Computed values

monoclinic Nb2WVC4 (space group Cm)
functional: DFT-HSE06
calculated energy gap: 0.00 eV

tetragonal ordered Cs0.5Li0.5Cl (space group P4/nmm)
functional: MACE-MPA-0+D3(BJ) (machine-learned potential)
formation energy: -2.12 eV atom⁻¹

tetragonal FePd2Rh (space group I-4m2), at p = 4 GPa
functional: r2SCAN+rVV10
atomic volume: 13.7 A^3/atom

GaAl2P2Sb (space group I-4m2), +1% biaxial strain in the (001) plane
functional: DD-r2SCANH
calculated smallest direct gap: 1.794 eV

tetragonal VMnGa (space group I4mm), uniaxially strained by +0.75% along [001]
functional: DFT-r2SCAN
lowest zone-center optical phonon frequency (negative if imaginary): 194.1 1/cm

monoclinic ordered SnS0.5Se0.25Te0.25 (space group Cm)
functional: DFT-r2SCAN
calculated energy gap: 0.34 eV

hexagonal KCaScF6 (space group P-6)
functional: DFT-r2SCAN
remark: without LO-TO splitting
ω_max(Γ): 442 1/cm

tetragonal Al3PAs2 (space group I-4m2)
functional: GW (G0W0@HSE06)
calculated energy gap: 2.40 eV

tetragonal HfAuAg2 (space group I4/mmm)
functional: PET-OMat-S (machine-learned potential)
formation energy: -0.15 eV atom⁻¹

rhombohedral EuSnSeTe (space group R-3m)
functional: PET-OMat-S (machine-learned potential)
polycrystalline shear modulus in the Voigt-Reuss-Hill approximation: 20.48 GPa
Hill Young's modulus E_H: 52.55 GPa
C11: 65.14 GPa
C12: 23.53 GPa
C13: 32.13 GPa
C33: 56.67 GPa

L12 Pt3Sn, ε_biax = +2% in the (001) plane
functional: DFT-r2SCAN
lowest zone-center optical phonon frequency (negative if imaginary): 69.36 1/cm

AgHg2InTe2Se2 (space group Fmm2)
functional: DFT-PBEsol
shear sound speed (polycrystalline): 1.407 km/s
Debye temperature (elastic): 150.5 K

fergusonite LaNbO4, ε_biax = +2% in the (010) plane
functional: r2SCANh
calculated energy gap: 5.10 eV
experiment: unstrained LaNbO4 (monoclinic fergusonite, C2/c): band gap 4.35 eV (powder, UV-vis diffuse reflectance)

tetragonal Zr4GaSi (space group I422)
functional: HSEsol+SOC
density of electronic states g(E) within roughly 0.2 eV on either side of the Fermi level: 0.586 states/eV per atom

cubic Au6MgAl (space group Fm-3m)
functional: DFT-HSE06
calculated energy gap: 0.00 eV

monoclinic ordered NaScS1.5Te0.5 (space group C2)
functional: DFT-PBEsol
atomic volume: 26.3 A^3/atom

tetragonal CaAuZn2Ge (space group I4mm)
functional: HSE12s
atomic volume: 19.8 A^3/atom

tetragonal ZrGeO4 (space group I41/a), at p = 15 GPa
functional: PET-OMAD-S (machine-learned potential)
atomic volume: 9.8 A^3/atom
experiment: ZrGeO4 (I41/a) at ambient pressure: volume 10.41 Å³/atom (diffraction)

Sb2S3 (space group P21/c), +1.6% biaxial strain in the (010) plane, other dimensions held
functional: HISS+SOC
calculated smallest direct gap: 2.672 eV
experiment: unstrained Sb2S3 (Pnma): smallest direct gap 1.72 eV (single crystal, direct, optical absorption)

tetragonal SrPt2GeAl (space group I-4m2)
functional: DFT-HSE06
compression modulus: 96 GPa

rhombohedral Sb2S2Se (space group R-3m)
functional: r2SCAN+D3(BJ)
atomic volume: 25.2 A^3/atom

orthorhombic Cu2ZnSiS4 (space group Pmn21), ε_biax = -1.5% in the (001) plane
functional: DFT-r2SCAN
atomic volume: 17.5 A^3/atom
experiment: unstrained Cu2ZnSiS4 (Pmn21): volume 18.26 Å³/atom (296 K, diffraction)

Nb2GeC MAX phase (space group P63/mmc)
functional: rVV10
calculated energy gap: 0.00 eV
experiment: band gap 0 eV (a metal, no gap)

TiNi2 (space group Cmcm), -1% uniaxial strain along [010]
functional: DFT-HSE06
remark: doubtful
strain energy: 0.220 meV atom⁻¹
uniaxial stress (tension positive): -1.133 GPa